DFT results

We ran PET-OMat-S (machine-learned potential) on alpha-GeTe (R3m) (+1.5% biaxial strain in the (0001) plane) and found that its average volume per atom is 28.7 Å^3/atom. In experiments on unstrained GeTe (Fm-3m), the volume is 27.27 Å³/atom (diffraction).
We ran DFT-PBE on VTa3P4 (Pmm2) and found that its average volume per atom is 15.4 Å^3/atom.
When In3Ga5Se6S2 (P3m1) is calculated with r²SCAN+D3(BJ), the average volume per atom is 25.6 Å^3/atom.
When ReMoO6 (P4/mmm) is calculated with DFT (LDA), the average volume per atom is 13.2 Å^3/atom.
When titanic chloride (TiCl4) (P2/c) is calculated with PBE+D3(BJ), the average volume per atom is 24.8 Å^3/atom. As measured, TiCl4 (P21/c) has a volume of 29.62 Å³/atom (150 K, diffraction).
We ran DFT-r2SCAN on GaBP2 (P3m1) and found that its average volume per atom is 15.8 Å^3/atom.
When CsKPtF6 (F-43m) (+1% uniaxial strain along [111]) is calculated with DFT-PBEsol, the average volume per atom is 18.4 Å^3/atom.
We ran PBE+D3(BJ) on InAlSe2Te (Cm) (-0.75% uniaxial strain along [100]) and found that its average volume per atom is 25.4 Å^3/atom.
We ran DFT-PBEsol on VW3MoC4N (Cm) (+1.5% uniaxial strain along [100]) and found that its average volume per atom is 10.1 Å^3/atom.
When PdAs2O6 (P-31m) is calculated with DFT-PBEsol, the average volume per atom is 10.7 Å^3/atom.
When SrCdZnAs2 (P3m1) (+3% biaxial strain in the (0001) plane) is calculated with SevenNet-l3i5 (machine-learned potential), the average volume per atom is 25.8 Å^3/atom.
We ran r²SCAN+rVV10+SOC on GeBi2Sb2Te7 (P3m1) and found that its average volume per atom is 32.5 Å^3/atom.
We ran optB88-vdW on NiWO4 (Cmmm) (spins alternating (001) planes) and found that its average volume per atom is 10.7 Å^3/atom. As measured, NiWO4 (P2/c) has a volume of 10.65 Å³/atom (diffraction).
We ran DFT-r2SCAN on Ni2CuSn (F-43m) (at 3 GPa) and found that its average volume per atom is 12.8 Å^3/atom. As measured, Ni2CuSn (Fm-3m) at ambient pressure has a volume of 13.05 Å³/atom (diffraction).
We ran DFT (LDA) on Y3In3AlGaN8 (Cm) (+2.4% uniaxial strain along [001]) and found that its average volume per atom is 12.2 Å^3/atom.
When nickel sulfarsenide (NiAsS) (Immm) is calculated with DFT-PBEsol, the average volume per atom is 16.5 Å^3/atom. As measured, NiAsS (P213) has a volume of 15.34 Å³/atom (diffraction).
When C2Si3 (Cm) (-1.2% uniaxial strain along [100]) is calculated with Tersoff (force field), the average volume per atom is 11.9 Å^3/atom.
We ran SevenNet-0 (machine-learned potential) on Cu2AlGaO4 (P-3m1) and found that its average volume per atom is 10.8 Å^3/atom.
We ran DFT-PBE on rutile stannic oxide (P4_2/mnm) and found that its average volume per atom is 12.5 Å^3/atom. Experimentally, it has a volume of 11.92 Å³/atom (diffraction).
We ran DFT-PBEsol on Zr3SnO8 (R-3) and found that its average volume per atom is 11.5 Å^3/atom.
When Ta5NbC2N4 (Cm) is calculated with DFT-r2SCAN, the average volume per atom is 11.7 Å^3/atom.
We ran GFN1-xTB (tight binding) on Ga5P2As3 (I-4m2) (-0.5% uniaxial strain along [100]) and found that its average volume per atom is 23.3 Å^3/atom.
When Pb3HgSe4 (R-3m) is calculated with GFN1-xTB (tight binding), the average volume per atom is 25.2 Å^3/atom.
We ran optB88-vdW on MoHfP2 (P-3m1) (+2.4% uniaxial strain along [11-20]) and found that its average volume per atom is 16.5 Å^3/atom.
When NiAs-type titanium monoantimonide (P6_3/mmc) is calculated with DFT-PBEsol, the average volume per atom is 21.3 Å^3/atom. Measurements on it find a volume of 22.91 Å³/atom (diffraction).
We ran DFT-PBE on Ta2Nb2VN5 (C2/m) (at 9 GPa) and found that its average volume per atom is 10.3 Å^3/atom.
We ran optB86b-vdW on TaN (P63/mmc) and found that its average volume per atom is 10.8 Å^3/atom. Experiment gives TaN (P63/mmc) a volume of 9.89 Å³/atom (diffraction).
We ran DFT-r2SCAN on ZrWAlC (P-6m2) and found that its average volume per atom is 15.0 Å^3/atom.
When Ti2SiGeO8 (Immm) is calculated with DFT-PBEsol, the average volume per atom is 9.5 Å^3/atom.
When Sr2HfSnO6 (Fm-3m) is calculated with DFT-PBEsol, the average volume per atom is 13.6 Å^3/atom.
We ran SevenNet-0 (machine-learned potential) on Pb2SnTiO6 (Pmm2) and found that its average volume per atom is 13.8 Å^3/atom.
When TiHf2NbO8 (Cmm2) is calculated with MACE-MPA-0 (machine-learned potential), the average volume per atom is 12.2 Å^3/atom.